First-principles data

PET-MAD-S 1.6 (machine-learned potential) run on WCrNi (space group No. 74), under biaxial strain of +2% in the (010) plane finished: energy relative to the unstrained cell = 10.41 meV/atom, mean in-plane stress, positive in tension = 6.780 GPa
LC-ωPBE run on orthorhombic antiperovskite Ca3SiO (space group No. 62) finished: calculated band gap = 4.65 eV [measured: band gap 0.87 eV (powder, diffuse reflectance)]
DFT (LDA) run on C6N4 (space group No. 14), under biaxial strain of +1.6% in the (010) plane finished: calculated smallest direct gap = 2.091 eV
DFT-r2SCAN run on MnFe3PdNi3 (space group Imm2) finished: volume = 12.1 Å³ per atom
PBEsol+DMFT run on L10 VIr (space group P4/mmm) finished: largest lasting moment of a d shell in the paramagnet = 0.320 μB, largest instantaneous moment of a d shell = 1.870 μB, mass enhancement of the quasiparticles = 1.274
DFT-HSE06 run on Mn2Al3Ga3 (space group C222), +2.4% biaxial strain in the (001) plane finished: density of states within about 0.2 eV of the Fermi level = 0.353 states/eV per atom, spin polarisation near the Fermi level = -14.19 %, largest spin moment on one atom = 4.162 μB
SCAN+rVV10 run on ordered Mg0.5Zn1.5PbTe3 (space group No. 25) finished: calculated smallest direct gap = 1.000 eV
DFT-r2SCAN run on Ti2Se (space group No. 194) finished: elastic constant C33 = 263.1 GPa, elastic constant C44 = 92.71 GPa, Poisson's ratio (Hill average) = 0.263, longitudinal speed of sound in a polycrystal = 6.127 km/s, transverse speed of sound in a polycrystal = 3.476 km/s, elastic Debye temperature = 442.9 K
HSE06+D3 run on Sn4H6Cl10Ge4 (space group P-1) finished: mean electron effective mass = 1.09 electron masses
WC run on Mn2AlB2 MAB phase finished: net magnetic moment = 0.12 μB per atom
DFT-PBEsol run on Sc5SbTe4 (space group No. 71), lattice fixed to that of Sc5AsTe4 finished: density of states within about 0.2 eV of the Fermi level = 0.596 states/eV per atom
r2SCAN+D3(BJ) run on YTaS4 (space group P2/m) finished: formation energy = -1.64 eV per atom
DFT-PBEsol run on DyPtSb (space group No. 119), at 3 GPa finished: lattice constant a = 4.578 Å, lattice constant c = 6.498 Å, density = 11.69 g/cm³, mean distance to the nearest neighbour = 2.807 Å, shortest distance from Dy to its first shell of neighbours = 2.807 Å, longest distance from Dy to its first shell of neighbours = 2.807 Å
optB86b-vdW run on Ti4CoCu8Al3 (space group No. 123), at 8 GPa finished: net magnetic moment = 0.21 μB per atom
PET-OMAD-S (machine-learned potential) run on Cs2TlCl3 (space group No. 71) (remark: without LO-TO splitting) finished: highest zone-center phonon frequency = 125 cm⁻¹
DFT-r2SCAN run on BaNiCu2 (space group No. 166) finished: volume = 20.6 Å³ per atom